Simulation summary

When orthorhombic Mg3P2O8 in Cmce, #64 is calculated with PET-MAD-S 1.6 (machine-learned potential), the volume is 9.8 Å³/atom. In experiments on Mg3P2O8 (P21/c), the volume is 12.24 Å³/atom (296 K, diffraction).

We ran PBEsol on TaSi2C3 in P3m1 (at 6 GPa) and found that its volume is 11.2 Å³/atom.

When rhombohedral Na3VTe4 in R3m, #160 (external pressure of 4.5 GPa) is calculated with sX-LDA, the volume is 25.0 Å³/atom.

We ran r2SCAN on Nb4W2Mo3 in P-3m1 (+0.5% biaxial strain in the (0001) plane) and found that its volume is 16.7 Å³/atom.

We ran r2SCAN on monoclinic In4Pd6SnPb in C2/m, #12 ((100) biaxial strain, ε = +0.5%) and found that its volume is 18.2 Å³/atom.

When orthorhombic hafnium titanate in P212121, #19 is calculated with SevenNet-0 (machine-learned potential), the volume is 12.2 Å³/atom.

When trigonal In5AlP5Bi in P3m1, #156 is calculated with r2SCAN, the volume is 26.6 Å³/atom.

When antiperovskite Sc3InN (external pressure of 3 GPa) is calculated with r2SCAN-L, the volume is 17.2 Å³/atom. As measured, Sc3InN (Pm-3m) at ambient pressure has a volume of 17.60 Å³/atom (diffraction).